According to HSE, CdAlON (space group Pca21) has a volume of 12.7 Å³/atom.
At the r²SCAN level, Mn<sub>3</sub>Rb<sub>2</sub>O<sub>4</sub> (space group Ibam, No. 72) shows a volume of 16.0 Å³/atom.
At the r²SCAN level, NaC<sub>10</sub>NF<sub>14</sub> (space group P-1, No. 2) shows a volume of 12.1 Å³/atom. In the lab, it shows a volume of 11.76 Å³/atom (100 K, diffraction).
At the HSE level, Nd2Pd2O5 (space group P42/m) shows a volume of 13.4 Å³/atom.